First-principles data

## beta-silver aluminate, Ta incorporated on the Al sublattice (Ta_Al), sublattice concentration 1/8
HISS results
remark: doubtful
calculated widest gap near the Fermi level: 1.888 eV
observed: AgAlO2 (Pna21): optical gap 2.95 eV (at an unstated temperature, on a powder)

## TiPt2Al4 in R-3m, (11-20) slab, 10.7 Å thick
r²SCAN results
remark: doubtful
mean distance to the nearest neighbour: 2.544 Å
distance between the film's outermost nuclei: 8.939 Å
shortest distance between two atoms: 2.423 Å

## germanium disulfide-II
HSE06 results
volume: 25 Å³ per atom
observed: volume 22.88 Å³/atom (diffraction)

## Sr3Ag8In3 in C2/m, neutral In-site vacancy (V_In) (next to 4 Ag and 4 In), 28-atom supercell
r2SCAN+SOC results
density of states within about 0.4 eV of the Fermi level: 0.429 states/eV per atom

## CuTeSe in P2_13, (001) slab, 12.6 Å thick
LDA results
remark: doubtful: it includes the strain energy of another functional's geometry
surface energy: 0.4 J/m²

## ordered CuGaSe0.5Te1.5 in C2, Hg incorporated on the Ga sublattice (Hg_Ga), sublattice concentration 1/8
SevenNet-0 (machine-learned potential) results
substitution energy: 0.7 eV

## Mg2SeI2 in P-3m1, sheet, 2 layers
r2SCAN+D3(BJ) results
cleavage energy: 0.2 J/m²

## MgCu2SiS2Se2 in Fmm2, (110) slab, 13.8 Å thick
HSE06 results
electron affinity: 4.1 eV

## BaCdOSe in P63mc, Al substituting for Cd, 1 in 8
r²SCAN results
lattice constant a: 4.327 Å
lattice constant c: 12.51 Å
mean distance from the doped site to its nearest neighbour: 1.715 Å
change in volume per atom: -0.377 %

## NbTe5 in Cmcm
rVV10 results
density of states within about 0.4 eV of the Fermi level: 0.545 states/eV per atom
shear modulus (Hill average): 9.82 GPa
Young's modulus (Hill average): 25.91 GPa
Poisson's ratio (Hill average): 0.319

## AuGeTe4, thin (100)-oriented layer, roughly 10 angstroms thick, using the ordered phase's crystallographic axes
r²SCAN results
density of states within about 0.2 eV of the Fermi level: 0.609 states/eV per atom

## Ti3Mo3Al2 in R32, (10-10) slab, 4.1 Å thick
HSE06 results
remark: doubtful: it includes the strain energy of another functional's geometry
surface energy: 2.2 J/m²

## Ti3Nb3GeSi2 in P-62m, (10-10) slab, 11.8 Å thick
HSE06 results
work function: 4.1 eV

## Cs2AsBr5 in I4mm
r²SCAN results
lattice constant a: 8.081 Å
lattice constant c: 9.871 Å

## RbAgHgSe2 in C2/m, (010) slab, 8.8 Å thick
r²SCAN results
mean distance to the nearest neighbour: 2.719 Å
distance between the film's outermost nuclei: 8.529 Å
shortest distance between two atoms: 2.453 Å

## In2AlP2As in Cm
GW (G0W0 from PBE) results
calculated widest gap near the Fermi level: 1.428 eV
calculated gap between filled and empty levels: 1.428 eV

## KHfBr3 in P63/mmc
r²SCAN results
density of states within about 0.4 eV of the Fermi level: 0.378 states/eV per atom

## AuSn2 in C2/c, Bi incorporated on the Sn sublattice (Bi_Sn), sublattice concentration 1/16
BLYP results
remark: doubtful: it includes the strain energy of another functional's geometry
substitution energy: 0.0 eV

## Rh8Cu in I4/mmm, (110) slab, 11.3 Å thick
r²SCAN results
surface energy: 2.5 J/m²

## HgZn2S2Te in Imm2
PET-MAD-S 1.6 (machine-learned potential) results
remark: without LO-TO splitting
highest zone-center phonon frequency: 303 cm⁻¹

## Hf3Au5 in P4/mmm, neutral Au-site vacancy (V_Au) (site 2 of 3), 32-atom supercell
r2SCAN+SOC results
density of states within about 0.4 eV of the Fermi level: 0.491 states/eV per atom

## HfSnS2SeTe in P1
LDA results
calculated band gap: 0.0 eV

## ordered Cs0.5K0.5InPb in P4mm, Ca incorporated on the K sublattice (Ca_K), sublattice concentration 1/4
r2SCAN+SOC results
remark: doubtful
substitution energy: -0.2 eV

## SnSb3 in R-3m
GGA-PBEsol results
volume: 29 Å³ per atom